DFT results

Sr2Ni3 intermetallic, thin (100)-oriented layer, approximately 8 Å thick, with Eu on the outermost Sr sites; HSE06; spin polarisation near the Fermi level: -15.61 %; largest spin moment on one atom: 6.995 μB
SrGaTaO5 [C2/c], (110) surface, 10.4 Å film; N12-SX; computed smallest direct gap: 5.544 eV
Yb2NbAsO8 [I-4m2]; MACE-MPA-0 (machine-learned potential); bulk modulus: 93 GPa
orthorhombic Ag2NiAu intermetallic [Cmmm]; HSE06; computed band gap: 0.00 eV
monoclinic LuTaO4 (lutetium tantalate) [C2/m], (110) slab, t_film = 11.3 Å; r²SCAN+rVV10; ionization energy: 6.85 eV
monoclinic RbMgMnCl6 (rubidium magnesium manganese chloride) [C2], (100) slab, t_film = 13.0 Å; HSE06; computed band gap: 1.91 eV
(11-20)-oriented rhombohedral ordered Hg0.4Zn0.6Se0.4Te0.6 surface [R3m], t_film = 6.5 Å; HSE06; ionization energy: 5.79 eV
monoclinic BaScAsO5 [C2/c]; HSE06; computed widest gap near the Fermi level: 4.858 eV; computed gap between filled and empty levels: 4.858 eV
LaIrGa3 [I4mm]; PBEsol; energy of formation: -0.66 eV/atom
tetragonal BaMnP (barium manganese phosphide) [P4/nmm], (100) slab, t_film = 3.8 Å; PBEsol+SOC; work function: 3.31 eV
CeRu2P2 [I4/mmm], neutral Ru vacancy, 25-atom cell; HSE12s; density of states within about 0.4 eV of the Fermi level: 0.461 states/eV per atom
hexagonal TiMoS2Te2 [P-6m2], substitutional Al impurity at the Mo site (Al(Mo)), 1 out of 4; rev-vdW-DF2; lattice constant a: 3.416 Å; lattice constant c: 12.92 Å; mean distance from the doped site to its 6 nearest neighbours: 2.825 Å; change in volume per atom: 0.597 %
NbMo7 [R-3m]; v2-sregTM; density of states within about 0.4 eV of the Fermi level: 0.553 states/eV per atom
tetragonal Mg4Sc3Ag intermetallic [P4/mmm], (110) slab, t_film = 9.8 Å; SevenNet-l3i5 (machine-learned potential); surface energy: 0.75 J/m2
Ba2IrO4 [I4/mmm], Cs substituting for Ba, 25% Cs; r2SCAN; lattice constant a: 3.999 Å; lattice constant c: 13.74 Å; mean distance from the doped site to its 9 nearest neighbours: 2.918 Å; change in volume per atom: 2.308 %
hexagonal Mg7Ga4 intermetallic [P-6m2], substitutional Si impurity at the Ga site (Si(Ga)) (11-fold site), 1 out of 12; HSE06; substitution energy: 0.24 eV
cubic HfZrMoIr intermetallic [F-43m], neutral Ir vacancy (V(Ir)), 32-atom simulation cell; r2SCAN; mean outward shift of the defect site's first shell of neighbours: -0.011 Å; largest shift of a host atom: 0.043 Å
tetragonal RhPtNiAl3 intermetallic [P4mm]; r²SCAN+SOC; density of states within about 0.4 eV of the Fermi level: 0.377 states/eV per atom
ZrRhZnIn [F-43m], (110) surface, 6.9 Å film; HSE06 (remark: doubtful: it includes the strain energy of another functional's geometry); surface energy: 1.42 J/m2
rhombohedral KTlCl2 (potassium thallium chloride) [R3m]; mBEEF; mean electron mass: 1.39 m_e
hexagonal PdAu3 intermetallic [P63/mmc]; MS0 (remark: doubtful: it includes the strain energy of another functional's geometry); energy of formation: -0.05 eV/atom; vs experiment: PdAu3 (alloy, Fm-3m): formation enthalpy -32 kJ/mol (298 K, direct reaction calorimetry)
orthorhombic La2Co3Ir3Rh4 intermetallic [Imm2]; r2SCAN; net moment: 0.54 μB/atom
KSrRhH6 [F-43m], (110) surface, 10.8 Å film; HSE06; ionization energy: 5.91 eV
monoclinic Ca4GeTe2S3 [C2]; TASK; hole mass (harmonic mean over directions): 0.672 m_e
tetragonal CoPt2Al intermetallic [P4/mmm], substitutional Pb impurity at the Al site (Pb(Al)), 1 out of 8; SevenNet-l3i5 (machine-learned potential); substitution energy: 2.51 eV
Fe3CoPtNi [P4mm], (110) surface, 7.5 Å film; PBEsol; work function: 4.90 eV
monoclinic ordered ZrTe1.5Se0.5 [Cm]; HSE06; computed band gap: 0.00 eV
TaSe2 [P-6m2], P substituting for Se (site 1 of 4), 1 in 24; r²SCAN+D3(BJ); density of states within about 0.4 eV of the Fermi level: 0.634 states/eV per atom
tetragonal TiPtAu intermetallic [P4/nmm], (101) slab, t_film = 9.3 Å; r2SCAN; work function: 4.92 eV
tetragonal Mo8Ru intermetallic [I4/mmm], (110) slab, t_film = 6.6 Å; WC; work function: 4.57 eV
trigonal Mg3Y3PdAuCu [P3], neutral antisite Y on the Mg sublattice (Y(Mg)), 27-atom simulation cell; HSEsol; density of states within about 0.4 eV of the Fermi level: 0.643 states/eV per atom
tetragonal VRh4Pt4 intermetallic [I4/mmm], (110) slab, t_film = 11.5 Å; r2SCAN; density of states within about 0.2 eV of the Fermi level: 0.970 states/eV per atom